First-principles data

| Crystal | Symmetry | System | Method | Remark | Result | expt. |
|---|---|---|---|---|---|---|
| LiNb2O5 | Pnma | on the lattice of LiV2O5 | r2SCAN | doubtful: a missing or small moment may come from starting with too little spin, or none | near-Fermi-level density of states (DOS, window half-width ≈ 0.4 eV) 0.288 states/eV per atom | - |
| AuCuSn2 | P3m1 | +1% uniaxial strain along [0001] | PBEsol | - | near-Fermi-level density of states (DOS, window half-width ≈ 0.4 eV) 0.330 states/eV per atom | - |
| rhombohedral GeSi6C6Sn | R3m | - | LDA | - | near-Fermi-level density of states (DOS, window half-width ≈ 0.4 eV) 0.127 states/eV per atom | - |
| hexagonal MoCrB4 (molybdenum chromium boride) | P6/mmm | - | WC | - | near-Fermi-level density of states (DOS, window half-width ≈ 0.4 eV) 0.470 states/eV per atom; max. atomic spin moment ms 1.882 μB | - |
| Hf2WTiO8 | C2/m | +0.8% biaxial strain in the (010) plane | LDA | doubtful | near-Fermi-level density of states (DOS, window half-width ≈ 0.4 eV) 0.523 states/eV per atom | - |
| monoclinic W-Mo-Ir-Ag compound W4Mo2Ir3Ag3 | Pm | (001) in-plane biaxial strain of -1% | PBEsol | - | near-Fermi-level density of states (DOS, window half-width ≈ 0.4 eV) 0.627 states/eV per atom; E_strain 5.251 meV per atom; average in-plane normal stress (+ tensile, − compressive) -5.393 GPa | - |
| Hf7ZrN8 | P-6m2 | -2% biaxial strain in the (10-10) plane | PBEsol | - | near-Fermi-level density of states (DOS, window half-width ≈ 0.4 eV) 0.220 states/eV per atom; E_strain 18.98 meV per atom; average in-plane normal stress (+ tensile, − compressive) -13.65 GPa | - |
| orthorhombic Fe-Pt-Mn compound Fe7Pt8Mn | Cmmm | - | PBEsol | - | near-Fermi-level density of states (DOS, window half-width ≈ 0.4 eV) 0.818 states/eV per atom; spin polarization near EF -24.35 %; max. atomic spin moment ms 3.354 μB | - |
| ThCr2Si2-type LaCo2P2 | - | in the ferromagnetic phase | PBEsol | - | near-Fermi-level density of states (DOS, window half-width ≈ 0.4 eV) 0.783 states/eV per atom; spin polarization near EF 16.74 %; max. atomic spin moment ms 0.394 μB | LaCo2P2 (tetragonal, I4/mmm): ordered moment 0.4 μB (for Co) |
| monoclinic KLuAg8Sb4 (potassium lutetium silver antimonide) | C2/m | at p = 1.5 GPa | r2SCAN | - | near-Fermi-level density of states (DOS, window half-width ≈ 0.4 eV) 0.167 states/eV per atom | - |
| AuGaTe2 | I4/mcm | - | LDA | - | near-Fermi-level density of states (DOS, window half-width ≈ 0.4 eV) 0.523 states/eV per atom | - |
| orthorhombic Ta2V2GeSi7 | Imm2 | - | r2SCAN | - | near-Fermi-level density of states (DOS, window half-width ≈ 0.4 eV) 0.337 states/eV per atom | - |
| hexagonal Zr2Fe3Ge (zirconium iron germanide) | P6_3/mmc | +3% [0001] uniaxial strain | AM05 | - | near-Fermi-level density of states (DOS, window half-width ≈ 0.4 eV) 0.669 states/eV per atom; spin polarization near EF -5.54 %; max. atomic spin moment ms 1.712 μB | - |
| rhombohedral W-Cr compound W6Cr7 | R-3m | (0001) biaxial strain, ε∥ = +1.5%, ε⊥ = 0 | PBE | doubtful: the average over energy may be far from the value at the Fermi level itself, and can even change the other way | near-Fermi-level density of states (DOS, window half-width ≈ 0.4 eV) 1.100 states/eV per atom | - |
| monoclinic Nb3AsP2 | Cm | (001) in-plane biaxial strain of +3% | PBEsol | - | near-Fermi-level density of states (DOS, window half-width ≈ 0.4 eV) 0.295 states/eV per atom; E_strain 25.96 meV per atom; average in-plane normal stress (+ tensile, − compressive) 8.684 GPa | - |
| orthorhombic Nb3C2 (niobium carbide) | Pnma | - | r2SCAN | - | near-Fermi-level density of states (DOS, window half-width ≈ 0.4 eV) 0.459 states/eV per atom | - |